Computed values

tetragonal Co2MnSi (#123) | r2SCAN meta-GGA | density 7.61 g/cm³ | energy above competing phases 77 meV/atom | cohesive energy 4.75 eV/atom | states at Fermi level 0.31 per eV per atom
K2ReCl2F4 (Cmc21) | r2SCAN meta-GGA | net moment 0.00 μB per atom
monoclinic HfMo2O5 (#7) | r2SCAN meta-GGA | energy of formation -2.51 eV per atom
orthorhombic Co2CuGe3 (#19) | r2SCAN meta-GGA | volume 13.5 Å³ per atom
orthorhombic CaPbSnGeTe4 (#47), (012) facet | r2SCAN+rVV10 | surface energy 0.41 J/m²
orthorhombic Ti4Mn2Ge5 (#72) | r2SCAN meta-GGA | bulk modulus 120 GPa
Ba2TiSiP4 (F222) | r2SCAN meta-GGA | net moment 0.00 μB per atom
triclinic HgThMoSe6 (#1) | r2SCAN+rVV10 | energy of formation -0.94 eV per atom
NiPdGe (P4/nmm), (111) surface | PET-MAD, on structures that it relaxed and DFT didn't (remark: on (111), next to Ni) | barrier to splitting adsorbed H2 by a learned potential, which relaxed the structures 0.04 eV | transition-state energy for splitting H2 by a learned potential, which relaxed the structures -0.46 eV | energy of H2's fragments side by side by a learned potential, which relaxed the structures -0.80 eV
monoclinic TbOsO4 (#14) | r2SCAN meta-GGA | energy of formation -2.35 eV per atom
Ba4Sc2Cr4HfV2As2O8 (P4/mmm) | r2SCAN meta-GGA (remark: the magnetic order is undecided) | net moment 0.37 μB per atom
rhombohedral SnBi2 (#166) | r2SCAN+rVV10 | energy of formation 0.04 eV per atom
orthorhombic LuFe2SiC (#63) | r2SCAN meta-GGA | bulk modulus 149 GPa
monoclinic CoSi (#14), (010) facet, non-spin-polarized | r2SCAN meta-GGA | surface energy 1.97 J/m²
hexagonal Cu2Zn3S4 (#194) | r2SCAN+rVV10 | density 4.69 g/cm³ | energy above competing phases 178 meV/atom | cohesive energy 3.39 eV/atom | states at Fermi level 0.07 per eV per atom
rhombohedral ScAs3S6 (#146) | r2SCAN+rVV10 | volume 26.2 Å³ per atom
monoclinic BeGaSiP3 (#4) | r2SCAN+rVV10 | density 3.12 g/cm³ | energy above competing phases 24 meV/atom | cohesive energy 4.18 eV/atom
orthorhombic MgTe (#36) | r2SCAN+rVV10 | density 4.11 g/cm³ | energy above competing phases 65 meV/atom | cohesive energy 3.12 eV/atom [measured: MgTe (phase not stated): cohesive energy 2.86 eV per atom (heats of formation); MgTe (β, wurtzite, P63mc): density 3.81 g/cm³]
full-Heusler Co2CrGe | r2SCAN+rVV10 | largest atomic moment 2.14 μB | magnetisation 1.02 T | size of the spin polarisation at Fermi level 99 % | lead of parallel spins over the best other order 100 meV per magnetic atom
Fe3BeSi2 (P-3m1) | DFT (PBEsol) | bulk modulus 252 GPa
NbAs (I41md) | r2SCAN meta-GGA | bulk modulus 172 GPa [measured: bulk modulus 180 GPa (tetragonal, high-pressure XRD)]
tetragonal MgVO2 (#141) | r2SCAN meta-GGA | net moment 0.00 μB per atom
hexagonal Mg5SiP2 (#194) | r2SCAN+rVV10 | net moment 0.00 μB per atom
Hf2VRu3 (P-3m1), double counting: fixed, bands: r2scan, kelvin: 600 | r2SCAN+DMFT at 600 K with a fixed double counting | magnetic ions' share of the states at the poorer edge of the gap by DMFT, taken as 0 if there is no gap or a wide band sets it 0.00 %